With PET-OMAD-S (machine-learned potential), we obtain for bcc Cr (pressurized to 8 GPa) a Hill-averaged shear modulus GH of 103.5 GPa, a VRH Young's modulus of 276.8 GPa, an elastic stiffness constant C11 of 481.6 GPa, an elastic stiffness constant C12 of 184.9 GPa, an elastic stiffness constant C44 of 81.02 GPa and a ν (Hill average) of 0.337. When Cr (Im-3m) at ambient pressure is measured, the Young's modulus is 279 GPa (300 K, bulk), the C11 is 350 GPa (single crystal, 293 K), the C12 is 67.8 GPa (single crystal, 300 K), the C44 is 100.8 GPa (single crystal, 300 K) and the Poisson's ratio is 0.21 (293 K). When Cr (bcc, Im-3m) at ambient pressure is measured, the shear modulus is 115.3 GPa.
Calculations on Ti3NbC4 in Pm-3m with PET-OMAD-S (machine-learned potential) yield a Hill-averaged shear modulus GH of 163.7 GPa, a VRH Young's modulus of 403.2 GPa, a highest phonon frequency at q = 0 for the cell used in the calculation of 634.3 cm^-1, an enthalpy of mixing ΔH_mix from the Fm3̄m end members TiC and NbC of -34.02 meV per atom, a ν (Hill average) of 0.232 and a longitudinal wave velocity of the polycrystalline aggregate of 8.991 km s⁻¹. In the lab, Ti0.75Nb0.25C (alloy, Fm-3m) shows a Young's modulus of 497 GPa (nanoindentation).
Calculations on InPS4 in I-4 with PET-OMat-S+D3(BJ) (machine-learned potential) yield a Hill-averaged shear modulus GH of 11.98 GPa, a VRH Young's modulus of 30.58 GPa, an elastic stiffness constant C11 of 36.34 GPa, an elastic stiffness constant C12 of 7.51 GPa, an elastic stiffness constant C13 of 23.05 GPa and an elastic stiffness constant C33 of 34.94 GPa. In experiments on InPS4 (I-4), the C11 is 43.8 GPa (Brillouin scattering), the C12 is 8.9 GPa (Brillouin scattering), the C13 is 23.8 GPa (Brillouin scattering) and the C33 is 40.7 GPa (Brillouin scattering).
Calculations on Ta₃W₃Al₂ in No. 155 with PET-OMAD-S (machine-learned potential) yield a Hill-averaged shear modulus GH of 92.13 GPa, a VRH Young's modulus of 240.4 GPa, an elastic stiffness constant C11 of 322.5 GPa, an elastic stiffness constant C12 of 139.9 GPa, an elastic stiffness constant C13 of 154.4 GPa and an elastic stiffness constant C33 of 305.1 GPa.
With PET-MAD-S 1.6 (machine-learned potential), we obtain for ZrWTi₂C₄ in No. 119 a Hill-averaged shear modulus GH of 167.4 GPa, a VRH Young's modulus of 409.8 GPa, an elastic stiffness constant C11 of 557.8 GPa, an elastic stiffness constant C12 of 97.98 GPa, an elastic stiffness constant C13 of 87.37 GPa and an elastic stiffness constant C33 of 564.3 GPa.
Calculations on rock-salt RbH in No. 225 with PET-OMAD-S (machine-learned potential) yield a Hill-averaged shear modulus GH of 9.05 GPa, a VRH Young's modulus of 22.69 GPa, an elastic stiffness constant C11 of 30.85 GPa, an elastic stiffness constant C12 of 7.51 GPa, an elastic stiffness constant C44 of 7.63 GPa and a highest phonon frequency at q = 0 for the cell used in the calculation of 697.1 cm^-1.
With GGA-PBEsol, we obtain for GaBAs2 in P-4m2 (+1.2% biaxial strain in the (001) plane) a Hill-averaged shear modulus GH of 65.51 GPa, a VRH Young's modulus of 158.4 GPa, an elastic stiffness constant C11 of 179.8 GPa, an elastic stiffness constant C12 of 26.77 GPa and an elastic stiffness constant C13 of 58.73 GPa.
Calculations on Ag2InGaTe4 in I-4 with PET-OMAD-S (machine-learned potential) yield a Hill-averaged shear modulus GH of 16.52 GPa, a VRH Young's modulus of 43.99 GPa, a highest phonon frequency at q = 0 for the cell used in the calculation of 193.5 cm^-1, an enthalpy of mixing ΔH_mix from the I4̄2d end members AgInTe₂ and AgGaTe₂ of 1.397 meV per atom, a ν (Hill average) of 0.331 and a longitudinal wave velocity of the polycrystalline aggregate of 3.308 km s⁻¹.
With PET-OMat-S (machine-learned potential), we obtain for B₃NP₂ in No. 44 a Hill-averaged shear modulus GH of 182.5 GPa, a VRH Young's modulus of 415.4 GPa, a ν (Hill average) of 0.138, a Vickers hardness (empirical model) of 27.56 GPa, a longitudinal wave velocity of the polycrystalline aggregate of 11.83 km s⁻¹ and a speed of sound (shear waves, polycrystal) of 7.669 km s⁻¹.
With GGA-PBEsol, we obtain for ordered Cd₀.₅Zn₀.₅S in No. 115 a Hill-averaged shear modulus GH of 24.25 GPa, a VRH Young's modulus of 65.15 GPa, an elastic stiffness constant C11 of 108.0 GPa, an elastic stiffness constant C12 of 37.51 GPa and an elastic stiffness constant C13 of 60.18 GPa.
Calculations on epsilon-TiH₂ in No. 139 (pressurized to 3 GPa) with PET-OMAD-S (machine-learned potential) yield a Hill-averaged shear modulus GH of 21.71 GPa, a VRH Young's modulus of 62.31 GPa, an elastic stiffness constant C11 of 226.2 GPa, an elastic stiffness constant C12 of 111.0 GPa, an elastic stiffness constant C13 of 152.9 GPa and an elastic stiffness constant C33 of 161.9 GPa.
Calculations on delafossite CuAlO2 in R-3m (at 4 GPa) with PET-OMAD-S (machine-learned potential) yield a Hill-averaged shear modulus GH of 77.59 GPa, a VRH Young's modulus of 205.7 GPa, an elastic stiffness constant C11 of 318.3 GPa, an elastic stiffness constant C12 of 91.52 GPa, an elastic stiffness constant C13 of 104.3 GPa and an elastic stiffness constant C33 of 609.6 GPa.
With PET-OMAD-S (machine-learned potential), we obtain for CaCl2-type CaBr₂ in No. 58 a Hill-averaged shear modulus GH of 10.04 GPa, a VRH Young's modulus of 25.87 GPa, a ν (Hill average) of 0.288, a longitudinal wave velocity of the polycrystalline aggregate of 3.120 km s⁻¹, a speed of sound (shear waves, polycrystal) of 1.703 km s⁻¹ and a θD from the mean sound velocity of 178.2 K.
Calculations on K₂Mg₂SbP in No. 74 with GGA-PBEsol yield a Hill-averaged shear modulus GH of 16.32 GPa, a VRH Young's modulus of 40.23 GPa, a highest phonon frequency at q = 0 for the cell used in the calculation of 316.8 cm^-1, an enthalpy of mixing ΔH_mix from the P4/nmm end members KMgSb and KMgP of 18.11 meV per atom, a ν (Hill average) of 0.233 and a longitudinal wave velocity of the polycrystalline aggregate of 4.135 km s⁻¹.
Calculations on NaCl-type BaSe ((001) in-plane biaxial strain of -0.5%) with GGA-PBEsol yield a Hill-averaged shear modulus GH of 23.13 GPa, a VRH Young's modulus of 58.63 GPa, an energy relative to the unstrained structure of 0.688 meV per atom, a mean biaxial stress (tension positive) of -0.535 GPa and a ν (Hill average) of 0.267.
Calculations on MgO in Fm-3m with r²SCAN yield a Hill-averaged shear modulus GH of 138.1 GPa, a VRH Young's modulus of 326.4 GPa, an elastic stiffness constant C11 of 320.4 GPa, an elastic stiffness constant C12 of 96.05 GPa and an elastic stiffness constant C44 of 158.7 GPa. When MgO (Fm-3m) is measured, the shear modulus is 128 GPa (cubic, polycrystal, 293 K), the Young's modulus is 303.4 GPa (ceramic), the C11 is 294 GPa (cubic), the C12 is 95 GPa (cubic, single crystal, 298 K) and the C44 is 155.8 GPa (293 K).